A sheet of α-Hg2MoO4 (space group C2/c) (2 layers) was studied in r2SCAN, where its ionisation energy equals 7.06 eV.
Within LDA, a 2D form of rhombohedral MoS2 (4 layers thick) (remark: doubtful) is found to have an ionisation energy of 5.54 eV. Measurements on MoS2 (2H monolayer, P63/mmc) find an ionisation energy of 6.02 eV (monolayer, UPS).